Computed values

formula, space group, case, theory, result, measured
ordered RbBr0.75Cl0.25, Pm-3m, -, PBE, lowest optical phonon at the zone centre (negative if imaginary) 33.54 cm⁻¹, -
gamma-InSe, R3m, 1.5 GPa, PBE+D3(BJ), lowest optical phonon at the zone centre (negative if imaginary) 40.01 cm⁻¹, -
S2 W1, P63/mmc, (0001) plane strained biaxially by +3%, PBE+D3(BJ), lowest optical phonon at the zone centre (negative if imaginary) 27.25 cm⁻¹; mean electronic relative permittivity 12.05, "unstrained S2 W1 (3R, R3m): electronic permittivity = 19 (in the basal plane, 298 K, derived from reflectance at 0.83 um)"
LiBr, -, "sheet, +3.2% biaxial strain in its plane", PBEsol, lowest optical phonon at the zone centre (negative if imaginary) 61.28 cm⁻¹, -
C3 N1 V4, Pm-3m, -, PET-OMat-S (machine-learned potential), lowest optical phonon at the zone centre (negative if imaginary) 124.9 cm⁻¹, -
wurtzite GaN, P63mc, uniaxial strain ε = +1.2% along [1-100], optB88-vdW, lowest optical phonon at the zone centre (negative if imaginary) 133.4 cm⁻¹, -
Ba1 O3 Ti1, Pm-3m, keeping the SrTiO3 lattice, PBE, lowest optical phonon at the zone centre (negative if imaginary) -93.78 cm⁻¹; mean electronic relative permittivity 6.652, "unstrained Ba1 O3 Ti1 (tetragonal perovskite, P4mm): electronic permittivity = 5.3 (single crystal, ellipsometry)"
La1 Lu1 O3, P3m1, (0001) plane strained biaxially by -2.4%, SevenNet-0 (machine-learned potential), lowest optical phonon at the zone centre (negative if imaginary) 89.15 cm⁻¹, -
w-BN, -, uniaxial strain ε = +1.5% along [11-20], PBEsol, lowest optical phonon at the zone centre (negative if imaginary) 466.6 cm⁻¹; mean electronic relative permittivity 4.654, unstrained BN (phase not stated): electronic permittivity = 4.5
Cd2SeS, P-4m2, +0.75% biaxial strain in the (001) plane, PBEsol, lowest optical phonon at the zone centre (negative if imaginary) 47.74 cm⁻¹, -
ordered W0.5Mo0.5Se2, Pmmn, -, GFN1-xTB (tight binding), lowest optical phonon at the zone centre (negative if imaginary) 20.85 cm⁻¹, -
Ga2 In1 O6 Y1, P-3m1, -, SevenNet-0+D3(BJ) (machine-learned potential), lowest optical phonon at the zone centre (negative if imaginary) 85.93 cm⁻¹, -
Ca1 Nb2 O6 Sr1, P4/mmm, -, MACE-MPA-0 (machine-learned potential), lowest optical phonon at the zone centre (negative if imaginary) -157.8 cm⁻¹, -
1T-SnSe2, P-3m1, -1% biaxial strain in the (0001) plane, PBEsol+D3(BJ), lowest optical phonon at the zone centre (negative if imaginary) 132.1 cm⁻¹, -
Ag1 Al3, P4/mmm, -, MACE-MPA-0 (machine-learned potential), lowest optical phonon at the zone centre (negative if imaginary) 68.23 cm⁻¹, -
HgS, P63mc, "+2.25% biaxial strain in the (0001) plane, other dimensions held", PET-MAD-S 1.6 (machine-learned potential), lowest optical phonon at the zone centre (negative if imaginary) 20.02 cm⁻¹, -